Simulation summary

MgCd3O4 (space group P3m1), +0.5% uniaxial strain along [0001] by LDA (remark: doubtful: the gap is so narrow that the bands may be crossed or inverted) → calculated band gap Eg 0.06 eV
Rh2La3 (space group R-3, No. 148) by PBEsol → calculated band gap Eg 0.00 eV
AgRbS (space group P4/nmm, No. 129) by GW (G0W0@PBE) → calculated band gap Eg 1.45 eV
ordered Si0.5Ge0.5ZrO4 (space group Pmm2, No. 25), at p = 1 GPa by LDA → calculated band gap Eg 1.56 eV
ordered GaSb0.25As0.75 (space group P3m1, No. 156) by RPBE+D3 → calculated band gap Eg 0.00 eV [measured: GaSb0.25As0.75 (alloy, F-43m): band gap 1.08 eV (film, 300 K, photoemission)]
ordered Hf0.5Zr0.5WMo (space group Imm2, No. 44), +2.25% biaxial strain parallel to (001) by PBE → calculated band gap Eg 0.00 eV
high-temperature tetragonal niobyl phosphate by r2SCAN → calculated band gap Eg 3.73 eV
SnGeSb4Te8, sheet by r2SCAN → calculated band gap Eg 0.38 eV
Pt3Mn3SbP2 (space group P-6, No. 174) by PBE → calculated band gap Eg 0.00 eV
lithium calcium aluminium fluoride (LiCaAlF6) (space group P312, No. 149) by LDA → calculated band gap Eg 7.55 eV [measured: LiCaAlF6 (Li2ZrF6 type, P-31c): band gap 12.65 eV]
MgCdS2 (space group P3m1), at 2 GPa by HSE06 → calculated band gap Eg 3.32 eV
3C-carborundum (space group F-43m, No. 216), -2% biaxial strain parallel to (111) by HSE06@PBE → calculated band gap Eg 2.14 eV [measured: unstrained SiC (3C, F-43m): band gap 2.4 eV (indirect)]
RbAgO (space group I4/mmm), -0.5% biaxial strain in the (001) plane by PBE → calculated band gap Eg 1.36 eV
HfZr2TiO8 (space group P2/m), -1% biaxial strain in the (001) plane by PBE0 → calculated band gap Eg 4.75 eV
ZrCe (space group R-3m, No. 166), +0.5% biaxial strain parallel to (0001) by revTPSS → calculated band gap Eg 0.00 eV
anatase-type tin(IV) oxide (space group I4_1/amd, No. 141) by mBJ → calculated band gap Eg 3.52 eV [measured: SnO2 (P42/mnm): band gap 3.6 eV (bulk)]
Ti3TaSi3Ge (space group Pmm2, No. 25) by AM05 → calculated band gap Eg 0.00 eV
BiSrO2Cl (space group Cmcm, No. 63) by r2SCAN → calculated band gap Eg 3.85 eV [measured: band gap 3.5 eV (powder)]
SnCSi6 (space group P-42m), -1% biaxial strain in the (001) plane by PBE → calculated band gap Eg 0.00 eV
Ti2ScKO6 (space group Amm2, No. 38) by LDA → calculated band gap Eg 2.35 eV
orthorhombic germanium(II) selenide, uniaxial [001] strain of +1.5%, laterally clamped by HSE06 → calculated band gap Eg 1.46 eV [measured: unstrained GeSe (Pnma): band gap 1.0 eV (single crystal, optical absorption)]
ordered In0.5Al0.5As0.25Sb0.75 (space group Pmm2, No. 25), -1.6% biaxial strain parallel to (100) by HSE06 → calculated band gap Eg 1.07 eV
corundum-type diindium trioxide by PBE → calculated band gap Eg 1.02 eV [measured: optical gap 3.7 eV (corundum (α))]
ordered NiGe0.5Si0.5 (space group Pmm2, No. 25), under uniaxial strain of +2.4% in the [001] direction by LDA → calculated band gap Eg 0.00 eV